Calculated properties

trigonal Si3As4 (P31c, no. 159), -3.6% biaxial strain in the (0001) plane / WC / calculated smallest direct gap: 0.284 eV
MgZnO2 (P3m1), -3.6% biaxial strain in the (0001) plane / HSE06@PBE / calculated smallest direct gap: 3.099 eV; vs observed: MgZnO2 (alloy, P63mc): band gap 4.5 eV (film)
rhombohedral bismuth telluride (Bi2Te3) (R-3m, no. 166), +2% biaxial strain in the (0001) plane / DFT-LDA (remark: doubtful: the gap is so narrow that the bands may be crossed or inverted) / calculated smallest direct gap: 0.085 eV; vs observed: unstrained Bi2Te3 (R-3m): smallest direct gap 0.18 eV
rhombohedral BaTiO3 (R3m) / rSCAN / calculated smallest direct gap: 3.523 eV; vs observed: BaTiO3 (P4mm): smallest direct gap 3.05 eV (298 K, optical absorption)
tetragonal NbOCl3 (P4_2/mnm, no. 136), at 4.5 GPa / HSE06@PBE / calculated smallest direct gap: 3.986 eV
monoclinic ordered Ga0.25Al0.75N (Cm, no. 8), -1.5% biaxial strain in the (001) plane / HSE06@PBE / calculated smallest direct gap: 5.000 eV; vs observed: Ga0.25Al0.75N (alloy, wurtzite, P63mc): band gap 5.25 eV (film, 300 K, deep-UV photoluminescence)
zinc-blende AlP (F-43m) / GW (G0W0@PBE) / calculated smallest direct gap: 4.131 eV; vs observed: smallest direct gap 3.62 eV (experimental value from Madelung's handbook)
alpha-Si3N4 / r2SCAN meta-GGA / calculated smallest direct gap: 5.400 eV; vs observed: optical gap 5.6 eV (powder, diffuse reflectance edge)
tetragonal tin zirconium titanium oxide (Sn2ZrTiO6) (P4/mmm, no. 123), on the lattice of Pb2ZrTiO6 / r2SCAN meta-GGA / calculated smallest direct gap: 1.414 eV
wurtzite ZnS / DFT (PBE) / calculated smallest direct gap: 2.283 eV; vs observed: band gap 3.91 eV (2H, 2 K, gap at Gamma)
B1 MgO / GW (G0W0@PBE) / calculated smallest direct gap: 7.174 eV; vs observed: band gap 7.5 eV (rocksalt, direct)
trigonal bismuth scandium oxide (Bi3ScO6) (P3m1, no. 156) / HSEsol / calculated smallest direct gap: 2.521 eV
ordered Hf0.5Zr0.5S2, 2D sheet, +1% uniaxial strain in its plane, at right angles to a shortest lattice vector / PBE0@PBE / calculated smallest direct gap: 2.915 eV
orthorhombic indium gallium phosphide (InGa2P3) (Cmc2_1, no. 36), +2% uniaxial strain along [100], other dimensions held / HSE06@PBE / calculated smallest direct gap: 1.688 eV
monoclinic ordered Ga0.125Al0.875N (Pm, no. 6) / HSE06@PBE / calculated smallest direct gap: 5.201 eV
rhombohedral GeS (R3m, no. 160) / GW (G0W0@PBE) (remark: doubtful: the step to a band edge, which was taken from another method's bands, may not hold here) / calculated smallest direct gap: 0.227 eV; vs observed: GeS (Pnma): smallest direct gap 1.7 eV (single crystal, 20 K, photoreflectance)